| compound | symmetry | system | method | remark | result | experimental value |
|---|---|---|---|---|---|---|
| TaZnAl<sub>2</sub> | #139 | - | vdW-DF3-opt2 | - | cell volume per atom 15.6 Å3/atom | - |
| ZrNbV2Ge2 | P4mm | - | PET-OMat-S (machine-learned potential) | - | Voigt–Reuss–Hill shear modulus 53.70 GPa; aggregate Young's modulus Y (VRH) 144.9 GPa; elastic modulus C<sub>11</sub> 194.4 GPa; elastic modulus C<sub>12</sub> 184.8 GPa; elastic modulus C<sub>13</sub> 92.78 GPa; elastic modulus C<sub>33</sub> 309.1 GPa | - |
| Pb<sub>2</sub>AlTaO<sub>6</sub> | #225 | - | HSE06 | - | E<sub>f</sub> -2.27 eV per atom | - |
| MnPt<sub>3</sub> | #194 | - | PBEsol | - | magnetic moment 1.06 μB/atom | MnPt3 (Pm-3m): net moment = 1.01 μB/atom (give or take 0.08, on a bulk sample) |
| CuIn<sub>2</sub>PtO<sub>6</sub> | #146 | - | r2SCAN | - | magnetic moment 0.10 μB/atom | - |
| TiSnTaSe<sub>6</sub> | #156 | - | HISS | - | density of states within about 0.2 eV of the Fermi energy 0.247 states/eV per atom | - |
| C<sub>10</sub>Br<sub>22</sub> | #2 | -0.8% (100) biaxial strain | HSE06+D3(BJ) | - | cell volume per atom 24.3 Å3/atom | - |
| NiRh<sub>7</sub>Pd<sub>2</sub> | #5 | - | PBEsol | - | shortest Ni–neighbor distance in the first coordination shell 2.605 Å; distance from nickel to the furthest atom in its first coordination sphere 2.671 Å | - |
| Sr6SbP5 | P31m | on the lattice of Ca6SbP5 | PBEsol | - | calculated band gap 0.22 eV | - |
| Rb<sub>2</sub>TaNbO<sub>6</sub> | #44 | +2.25% [010]/[100] shear strain | TASK | doubtful | hole effective mass (harmonic mean over directions) 1.700 m₀ | - |
| MgAsF5 | Immm | - | HSE06 | - | calculated band gap 3.41 eV | - |
| C10H10Br2N2 | P-1 | at 3 GPa | LDA | - | calculated band gap 0.79 eV | - |
| Al<sub>3</sub>S<sub>4</sub> | #215 | - | r2SCAN | - | ρ 2.463 g/cm^3; average nearest-neighbour interatomic distance 2.281 Å; cell parameter a 5.205 Å; shortest Al nearest-neighbor distance 2.281 Å | - |
| Ti<sub>2</sub>TaMn | #139 | - | MN15-L | - | calculated band gap 0.00 eV | - |
| KBaI2Br | P4/mmm | at 1.5 GPa | rSCAN | - | calculated band gap 3.83 eV | - |
| RuZrTaN<sub>2</sub> | #160 | - | PBEsol+DMFT | - | max. long-lived d moment (PM state) 0.084 μB; max. d-shell μ<sub>inst</sub> 1.505 μB; quasiparticle mass renormalization 1.047 | - |
| La<sub>2</sub>LuNiAl<sub>3</sub>Ge<sub>2</sub> | #38 | uniaxially strained by +2% along [010] | PBEsol | - | density of states within about 0.2 eV of the Fermi energy 0.488 states/eV per atom; E(ε) − E(0) 1.280 meV atom⁻¹; uniaxial stress σ (positive in tension) 0.999 GPa | - |
| Ti3SnO | Pm-3m | - | optB88-vdW | - | density of states within about 0.2 eV of the Fermi energy 1.174 states/eV per atom; spin polarization near E<sub>F</sub> -0.36 %; largest single-site spin moment (m<sub>max</sub>) 0.657 μB | - |
| Hf<sub>2</sub>ZrNbS<sub>8</sub> | #156 | at 8 gigapascals | rev-vdW-DF2 | - | cell volume per atom 18.6 Å3/atom | - |
| WTiNb2O8 | Cm | - | PET-OMat-S (machine-learned potential) | - | Voigt–Reuss–Hill shear modulus 50.83 GPa; aggregate Young's modulus Y (VRH) 137.0 GPa; Poisson's ratio (Voigt–Reuss–Hill average) 0.348; longitudinal wave velocity of the polycrystalline aggregate 6.283 km s⁻¹; aggregate shear-wave velocity V<sub>S</sub> 3.034 km s⁻¹; Debye temperature from elastic constants 424.6 K | - |
| uranium rhodium germanide (URh2Ge2) | I4/mmm | - | PBEsol+SOC | - | density of states within about 0.4 eV of the Fermi energy 1.376 states/eV per atom; largest single-site spin moment (m<sub>max</sub>) 1.596 μB; max. abs. orbital moment on a single atom 2.665 μB | - |
| PbZn6S7 | R3m | - | HSE06 | - | calculated band gap 1.18 eV | - |
| TiSHCl | #160 | +1.6% (0001) biaxial strain | LDA | - | CBM effective mass 1.36 m₀ | - |
| BaCu<sub>2</sub>O<sub>2</sub> | #141 | +2% (001) biaxial strain | PBEsol | doubtful | direction-averaged in-plane stress σ<sub>ip</sub> (positive for tension) 1.827 GPa | - |